Simulation summary

crystal, space group, case, observed, theory, volume [Å^3/atom]
cubic MgIn3O, Pm-3m, -, -, BEEF-vdW, 24
orthorhombic ordered Cd0.25Zn0.75S, Amm2, under biaxial strain of -1.6% in the (001) plane, -, DFT-LDA, 20
tetragonal LiRb2TeF, P4/mmm, -, -, SevenNet-l3i5 (machine-learned potential), 30
Cs2TlCl3, Immm, -, -, r2SCAN+SOC, 39
monoclinic Cd6Te5Se, Cm, under biaxial strain of +1.5% in the (010) plane, -, MACE-MPA-0 (machine-learned potential), 36
hexagonal CuF3, P6_322, -, -, MACE-MPA-0 (machine-learned potential), 11
WC-type ZrSe, P-6m2, -, -, BEEF-vdW, 20
triclinic CF5NS2, P-1, under 4 GPa, CF5NS2 (P-1) at ambient pressure: volume 15.72 Å³/atom (diffraction), rVV10, 12